{"compound": "Cu2O10Se2Tl", "space_group": "No. 12", "system": "-3% biaxial strain in the (001) plane", "method": "SevenNet-0 (machine-learned potential)", "remark": "doubtful: it relaxed to a cell whose proportions differ from the given one's by over 8%", "volume [Å³/atom]": 16.7}
{"compound": "BiP", "space_group": "No. 186", "method": "MACE-MPA-0 (machine-learned potential)", "volume [Å³/atom]": 31.3}
{"compound": "MgScGaO4", "space_group": "R3m", "system": "-0.5% uniaxial strain along [0001]", "method": "MACE-MPA-0+D3(BJ) (machine-learned potential)", "volume [Å³/atom]": 11.3}
{"compound": "GeS4Si", "space_group": "No. 4", "method": "GGA-PBE", "volume [Å³/atom]": 25.3}
{"compound": "Al2BiLuO6", "space_group": "No. 146", "method": "GGA-PBE", "volume [Å³/atom]": 10.9}
{"compound": "tetragonal O3PbTi", "space_group": "No. 99", "method": "GGA-PBE", "volume [Å³/atom]": 14.1, "expt.": "volume = 12.66 Å³/atom (90 K, diffraction)"}
{"compound": "MoS4W", "space_group": "No. 187", "method": "PET-OMAD-S+D3(BJ) (machine-learned potential)", "volume [Å³/atom]": 16.4}
{"compound": "B2 MgSc", "method": "PET-MAD-S 1.6 (machine-learned potential)", "volume [Å³/atom]": 23.4}